Simulation summary

formula  space group  system  theory  remark  result  experiment
Al₀.₆₇Sc₀.₃₃N, layered hexagonal, buckling suppressed by constraint, La dopant on 8.33% of cation sites  -  stress-free, Al₂₈Sc₁₆La₄N₄₈ SQS supercell, one configuration  r2SCAN+rVV10  not checked against measurements  a-axis lattice constant 3.525 angstrom; unit-cell parameter c 4.396 angstrom  -
A15 Mo3Si  Pm-3n  -  r²SCAN  -  cell parameter a 4.8839 angstrom  a = 4.89 Å
wurtzite GaN containing 16.7 at.% lutetium relative to total cations  -  (0001) film, in-plane biaxial strain +3%, a single quasi-random Ga₄₀Lu₈N₄₈ configuration  r2SCAN+rVV10  not checked against measurements  a-axis lattice constant 3.363 angstrom; unit-cell parameter c 5.106 angstrom  -
polar orthorhombic (Pca21) ZrO2 with Y on 12.5% of the cation sites and Ta on 12.5% of the cation sites  -  stress-free, one quasi-random Zr24Y4Ta4O64 cell  PBEsol  not checked against measurements  a-axis lattice constant 5.264 angstrom; unit-cell dimension along the b axis 5.065 angstrom; unit-cell parameter c 5.089 angstrom  -
polar orthorhombic (Pca21) Hf₀.₅Zr₀.₅O₂ with Sc on 12.5% of the cation sites and Nb on 12.5% of the cation sites  -  stress-free, Hf₁₂Zr₁₂Sc₄Nb₄O₆₄ SQS supercell, one configuration  PBEsol  not checked against measurements  a-axis lattice constant 5.224 angstrom; unit-cell dimension along the b axis 5.004 angstrom; unit-cell parameter c 5.035 angstrom  -
Mg-doped wurtzite ZnO (25% of cations replaced), dopants in full columns along [0001]  -  supercell of Zn₃₆Mg₁₂O₄₈, σij = 0 for all components  PBEsol  not checked against measurements  a-axis lattice constant 3.241 angstrom; unit-cell parameter c 5.189 angstrom  -
rocksalt Al₀.₇₅Sc₀.₂₅N with O on 12.5% of the anion sites and compensating vacancies on 4.17% of the cation sites  -  stress-free, Al₃₄Sc₁₂N₄₂O₆ SQS supercell, one configuration  r²SCAN  not checked against measurements  a-axis lattice constant 4.171 angstrom  -
zinc blende AlN doped with 8.33% B on the cation sites  -  stress-free, Al₄₄B₄N₄₈ SQS supercell, one configuration  r2SCAN+rVV10  not checked against measurements  a-axis lattice constant 4.306 angstrom  -